PET-OMAD-S (machine-learned potential) gives KBiN2 (space group Fd-3m, no. 227) (remark: without LO-TO splitting) an ω_max(Γ) of 754 cm-1.
SevenNet-l3i5 (machine-learned potential) gives SrHgS2O8 (space group R-3, no. 148) an elastic stiffness c44 of 6.50 GPa, a VRH Poisson's ratio of 0.395, a longitudinal wave speed cL in a polycrystal of 3.658 km/s, a vt (polycrystal) of 1.526 km/s and a Debye temperature ΘD from the average sound velocity of 215.7 K.
r2SCAN-L gives RbK5P2 (space group P3m1, no. 156) an average volume per atom of 35.4 Å³ per atom.
MACE-MPA-0+D3(BJ) (machine-learned potential) predicts that Ag2CdGeS2Se2 (space group Fmm2, no. 42) has an enthalpy of formation of -0.32 eV/atom.
HSE06+D3 gives BiN2F5 (space group Immm, no. 71) (-1.5% (100) biaxial strain) a theoretical Eg^dir of 4.690 eV, an E_strain of 1.405 meV per atom and a mean in-plane stress (negative in compression) of -0.259 GPa.
DFT-PBEsol predicts that ZrVCu2Ga4 (space group P4mm, no. 99) has an average volume per atom of 14.9 Å³ per atom.
PBEsol+SOC gives BaCu3O4 (space group Cmmm, no. 65) (+2.25% axial strain in the [001] direction) (remark: doubtful) a theoretical Eg of 0.00 eV.
PBEsol+SOC gives CeRu2As2 (space group I4/mmm, no. 139) (+2% (001) biaxial strain, out-of-plane dimension fixed) a DOS within ~0.2 eV of EF of 1.458 states/eV per atom, a maximum atom-resolved spin moment of 0.547 μ_B and a maximum absolute site-resolved orbital moment m_orb of 0.480 μ_B.
DFT-r2SCAN predicts that In3AlSb2As2 (space group P3m1, no. 156) has a ρ of 5.233 g/cm3, a mean nearest-neighbour distance of 2.645 angstrom, a unit-cell parameter a of 4.398 angstrom, a unit-cell edge length c of 14.49 angstrom and a mean distance between the antimony site and the 4 closest atoms of 2.754 angstrom.
DFT-HSE06 gives SrPdAl3 (space group I4mm) a DOS within ~0.2 eV of EF of 0.351 states/eV per atom.
rVV10 gives C9H6CrO3 ((benzene)tricarbonylchromium) (space group P21/m, no. 11) (pressurized to 3 GPa) a theoretical Eg of 2.87 eV.
SevenNet-0 (machine-learned potential) gives Ti2Co5NiAl4 (space group I4/mmm) (+1.5% uniaxial strain along [001]) an E_strain of 0.898 meV per atom and a uniaxial normal stress (compression negative) of 1.498 GPa.
DFT-HSE06 gives MoPt4Ni4 (space group I4/mmm, no. 139) a theoretical Eg of 0.00 eV.
DFT-HSE06 predicts that FeCuSbAsS6 (space group R3, no. 146) (remark: doubtful: it includes the strain energy of another functional's geometry) has an enthalpy of formation of -0.02 eV/atom.
HSE06+D3 predicts that β-lead monoxide (space group Pbcm, no. 57) (pressurized to 0.5 GPa) has a theoretical Eg^dir of 3.377 eV and a hole effective mass (harmonic mean over directions) of 7.016 m_0. In experiments on PbO (P4/nmm) at ambient pressure, the smallest direct gap is 2.84 eV (300 K, optical absorption).
DFT-r2SCAN predicts that Ca2FeMoO6 (space group Fm-3m, no. 225) has a ρ of 4.606 g/cm3, a mean nearest-neighbour distance of 2.093 angstrom, a unit-cell parameter a of 7.791 angstrom and a mean distance between the calcium site and the 12 closest atoms of 2.755 angstrom.